Computed values

When elpasolite FeNaCs2Cl6 (on the r2SCAN+U+rVV10 structure) is calculated with r2SCANh, the calculated Eg (direct) is 2.76 eV. Experimentally, it has a band gap of 2.48 eV (cubic ordered double perovskite, single crystal, 90 K, optical absorption).
We ran optB86b-vdW on chalcopyrite GaCuTe2 in No. 122 and found that its calculated Eg (direct) is 0.22 eV. Measurements on it find a band gap of 1.23 eV (chalcopyrite).
We ran HSE06 with spin-orbit coupling on alpha-Zn3P2 in P42/nmc (on the r2SCAN structure) and found that its calculated Eg (direct) is 1.19 eV. As measured, it has a band gap of 1.51 eV (300 K).
When tetragonal AuCsI3 perovskite in No. 139 (on the r2SCAN+rVV10 structure) is calculated with G0W0 from HSE06, the calculated Eg (direct) is 0.96 eV. Measurements on AuCsI3 (I4/mmm) find a band gap of 1.31 eV.
When pyrite-type MnSe2 (on the r2SCAN structure) is calculated with G0W0 from r2SCAN, the calculated Eg (direct) is 1.59 eV.
We ran DFT-LDA on VAg3O4 in No. 15 and found that its calculated Eg (direct) is 1.05 eV.
We ran HSE06 hybrid DFT on CoBaF4 in No. 36 and found that its calculated Eg (direct) is 5.16 eV.
We ran r2SCAN, corrected for spin-orbit coupling on AgSbO3 in No. 227 and found that its calculated Eg (direct) is 0.82 eV. In the lab, it shows an optical gap of 2.3 eV (at room temperature, by spectroscopic ellipsometry, on a polished pressed pellet).